Computed values

| formula | space group | system | experimental value | functional | calculated smallest direct gap [eV] |
|---|---|---|---|---|---|
| potassium lithium tantalum oxide KLiTa₂O₆ | R3, no. 146 | - | - | HSE06@PBE | 4.437 |
| ordered In₁.₅Al₀.₅O₃ | R3, no. 146 | - | - | RPBE | 2.162 |
| ordered W₀.₅Mo₀.₅S₂ | P6̄m2, no. 187 | - | W0.5Mo0.5S2 (alloy, P63/mmc): smallest direct gap = 1.92 eV (80 K, reflectance) | DFT-PBEsol | 1.553 |
| strontium hafnium zirconium oxide Sr₂HfZrO₆ | P4/mmm, no. 123 | - | - | DFT (r2SCAN) | 4.310 |
| strontium zirconium titanium oxide Sr₂ZrTiO₆ | P4/mmm, no. 123 | on the lattice of Ba2ZrTiO6 | - | hybrid DFT (HSE06) | 3.497 |
| ZrSi₂N₄ | Pm, no. 6 | - | - | HSE06@PBE | 3.591 |
| Hf2ZrSiO8 | P2 | - | - | DFT-PBE | 3.725 |
| lanthanum lutetium aluminum oxide La₂LuAlO₆ | R3, no. 146 | - | - | HSE06@PBE | 6.726 |
| SnGeSi₄N₈ | Pm, no. 6 | +3% uniaxial strain along [001], other dimensions held | - | HSE06@PBE | 3.945 |
| In4GaAlP6 | Pm | +1.5% uniaxial strain along [100] | - | HSE06@PBE | 1.450 |
| In2PCl | P-6m2 | at 1 GPa | - | HSE06@PBE | 0.845 |
| ordered Sn₀.₅Ge₀.₅S | Pmc2₁, no. 26 | on the lattice of SnGeSe2 | - | rev-vdW-DF2 | 1.465 |